{"compound": "barium metaplumbate (BaPbO3)", "space_group": "Imma", "system": "starting from the Imma phase", "method": "DFT (PBE)", "theoretical E_gap [eV]": 0.2}
{"compound": "potassium yttrium tetrafluoride (KYF4)", "space_group": "R-3m", "system": "-1.2% [11-20] uniaxial strain", "method": "DFT (PBEsol)", "volume [Å³ per atom]": 16, "experiment": "unstrained KYF4 (P32): volume = 16.39 Å³/atom (293 K, diffraction)"}